First-principles data

scandium indium nitride (ScIn₂N₃) (P3̄m1) | SevenNet-0 (machine-learned potential) | wavenumber of the lowest-lying optical phonon at the Brillouin zone centre (negative if imaginary) 93.16 cm^-1
lead oxide (Pb₂O₃) (R3̄) | PBEsol | volume per atom 16.7 Å³/atom [expt.: Pb2O3 (P21/c): volume = 15.28 Å³/atom (diffraction)]
NaCl-type CdSe | HSEsol | highest Γ-point phonon frequency of the simulation cell 161.2 cm^-1
intermetallic TaVMoRu (P4mm), +1.5% biaxial strain in the (100) plane | HSE06 (remark: without LO-TO splitting) | highest Γ-point phonon frequency 321 cm^-1
HgBe₄Se₄Te (Imm2) | HSE06 | calculated band gap 2.32 eV
intermetallic LiAgCu (Imm2) | r2SCAN | bulk resistivity at room temperature 5.0 uOhm cm
Cu3TaS3Te (R3m), +1.12% shear strain between [0001] and [1-100] | PET-MAD-S 1.6 (machine-learned potential) | wavenumber of the lowest-lying optical phonon at the Brillouin zone centre (negative if imaginary) 72.24 cm^-1
rutile GeO₂ | HSE12s (remark: without LO-TO splitting) | highest Γ-point phonon frequency 899 cm^-1 [expt.: highest zone-centre phonon = 870 cm⁻¹ (rutile, single crystal, B2g, Raman)]
BaCa₂Zn₃O₃S₃ (R3) | MACE-MPA-0 (machine-learned potential) | Voigt–Reuss–Hill shear modulus 29.14 GPa | modulus of elasticity (Hill average) 75.42 GPa | highest Γ-point phonon frequency of the simulation cell 487.8 cm^-1 | mixing energy relative to BaZnOS and CaZnOS in the P3m1 structure 0.181 meV per atom | ν (Hill average) 0.294 | aggregate compressional wave velocity VP 4.961 km s⁻¹
Rb₂ZrClI₃Br₂ (Cm), +3% uniaxial strain along [001], other dimensions held | HSE06 | calculated smallest direct gap 3.031 eV
silver rhodium fluoride (AgRhF₄) (Cmmm) | r2SCAN+D3(BJ) | wavenumber of the lowest-lying optical phonon at the Brillouin zone centre (negative if imaginary) -33.23 cm^-1
lead zinc selenide (Pb₃Zn₂Se₅) (R3m) | r2SCAN+rVV10+SOC | volume per atom 27.1 Å³/atom
intermetallic NiZnGa (Pmmm) | PBEsol (remark: without LO-TO splitting) | highest Γ-point phonon frequency 300 cm^-1
Ga₄Te₃SSe₂ (Cm) | PBEsol | volume per atom 31.1 Å³/atom
SnHfO3 (R3m), -4.5% biaxial strain in the (0001) plane | PBEsol | E_strain 54.28 meV per atom | half-trace of the in-plane stress tensor (compression negative) -13.79 GPa
H₆O₂ICl (R3m) | optB88-vdW (remark: doubtful: it relaxed to a cell whose proportions differ from the given one's by over 8%) | wavenumber of the lowest-lying optical phonon at the Brillouin zone centre (negative if imaginary) 88.78 cm^-1
intermetallic CoAl₇ (P2/m) | SG4 | average DOS within approximately ±0.2 eV of the Fermi level 0.460 states/eV per atom
full-Heusler ScCo₂Sn | RPA@PBEsol (remark: doubtful: it includes the strain energy of another functional's geometry) | formation energy from the elements -0.41 eV atom⁻¹
MgO (F-43m) | HSE06 | calculated band gap 5.22 eV [expt.: MgO (magnesia, Fm-3m): band gap = 7.8 eV]
strontium palladium aluminum silicide (SrPdAlSi₂) (I4̄m2) | PBEsol | formation energy from the elements -0.65 eV atom⁻¹
Al7Sb (P-6m2) | PBEsol | B0 71 GPa
MgZr3C (Pm-3m) | WC (remark: without LO-TO splitting) | highest Γ-point phonon frequency 581 cm^-1
aluminum gallium oxide (AlGa₃O₄) (C2) | HSE06 (remark: doubtful: it includes the strain energy of another functional's geometry) | mixing energy relative to GaO and AlO in the Immm structure -26.55 meV per atom
Ti2SnN (R3m) | HSE06 | calculated band gap 0.00 eV